compound & space group & case & theory & V/N [Å3/atom] & experimental value \\
\hline
orthorhombic Al4V3 & Immm & - & PET-OMAD-S (machine-learned potential) & 14 & - \\
hexagonal FeGe & P6/mmm & - & r2SCAN+rVV10 & 15 & FeGe (P213): volume 12.89 Å³/atom (diffraction) \\
rhombohedral AlSbTeZn & R3m & uniaxially strained by +1% along [1-100] & GGA-PBEsol & 29 & - \\
Sr2Pt2Si3Ge3 & C2 & - & HSEsol & 19 & - \\
orthorhombic GeS3SeZr & Cmc21 & - & r2SCAN+D3(BJ) & 22 & - \\
tetragonal Al2S2Te & I41md & - & r2SCAN+D4 & 25 & - \\
rhombohedral ordered Cd0.5Zn0.5Se0.5Te0.5 & R3m & - & WC & 29 & - \\
rutile O2Sn & - & (100) biaxial strain, ε = +0.75% & OFR2 & 12 & unstrained O2Sn (P42/mnm): volume 11.91 Å³/atom (diffraction) \\
orthorhombic AlHfSi & Fdd2 & - & optB88-vdW & 18 & - \\
cubic CuLuPdSn & F-43m & - & GGA-PBEsol & 18 & - \\
Ca2VI6 & P-31m & - & PET-OMat-S+D3(BJ) (machine-learned potential) & 37 & - \\
rhombohedral BaF6Ti & R-3m & uniaxially strained by +2.4% along [11-20] & r2SCAN+D3(BJ) & 14 & - \\
monoclinic In3Sc2Se6Y & C2/m & - & r2SCAN+rVV10 & 26 & - \\
tetragonal AlMoSb & I4mm & - & SG4 & 17 & - \\
tetragonal CoRu3Sn8 & P422 & - & HSEsol & 18 & - \\
monoclinic AgBiIn2NiSb & C2 & under 2 GPa & HSE06 hybrid DFT & 21 & - \\
trigonal HfSn2Te6 & P-3m1 & (0001) biaxial strain, ε = -1% & r2SCAN+D3(BJ) & 32 & - \\
tetragonal AlB2N2P & I-4m2 & - & PET-OMat-S (machine-learned potential) & 9 & - \\
Sc2Se3 & Pnma & +1.5% biaxial strain in the (001) plane & HSE06 hybrid DFT & 21 & - \\
rhombohedral CSiTa2 & R-3m & - & r2SCAN meta-GGA & 14 & - \\
Nb3Bi & Pm-3n & - & DFT-LDA & 19 & - \\
monoclinic OP2TiZr & C2/m & - & HSE06 hybrid DFT & 17 & - \\
BaAgSn & P-6m2 & - & r2SCAN meta-GGA & 31 & - \\
monoclinic Ca2InO6Sb & C2/m & (100) biaxial strain, ε = -0.8% & GGA-PBEsol & 13 & - \\
tetragonal AsCd4P2Rb & P4/mmm & - & DFT-LDA & 24 & - \\
monoclinic ScSn2Y & Pm & - & GGA-PBEsol & 25 & - \\
trigonal HfSeTe & P3m1 & under 3 GPa & BEEF-vdW & 26 & - \\
monoclinic AsB5Bi2P2 & C2 & - & GGA-PBEsol & 15 & - \\
Ga2TeS4 & C2/m & - & rVV10 & 24 & - \\
triclinic I6PtSe2 & P-1 & - & vdW-DF3-opt2 & 36 & - \\
AlGa3P2AsSb & Pmm2 & - & SCAN & 23 & - \\
monoclinic AlInTe3 & Cc & - & r2SCAN+SOC & 35 & - \\